formula; space group; functional; result; expt.
wurtzite cadmium sulphide; -; BLYP; electronic contribution to the dielectric constant 6.36; electronic permittivity = 5.24
hauerite (manganese disulfide); -; LAK; E_form -0.78 eV/atom; formation enthalpy = -223.8 kJ/mol (hauerite, 298 K)
θ-CuAl2; I4/mcm; AM05; compression modulus 111 GPa; bulk modulus = 117 GPa (powder, equation of state fit)
tetragonal InNd4SbS9; P43212; PBE; volume per atom 24.6 Å³/atom; volume = 23.53 Å³/atom (293 K, diffraction)
trigonal titanium dibromide (TiBr2); P-3m1; optB86b-vdW; E_form -1.11 eV/atom; formation enthalpy = -402 kJ/mol (298 K)
EuIrGe3; I4mm; PBE0; compression modulus 98 GPa; bulk modulus = 101.4 GPa (powder, synchrotron XRD in neon)
L21 SnZrPd2; -; vdW-DF3-opt2; E_form -0.75 eV/atom; -
L12 Pt3Cr; Pm-3m; r2SCAN; energy required to separate the solid into free neutral atoms 5.47 eV/atom; -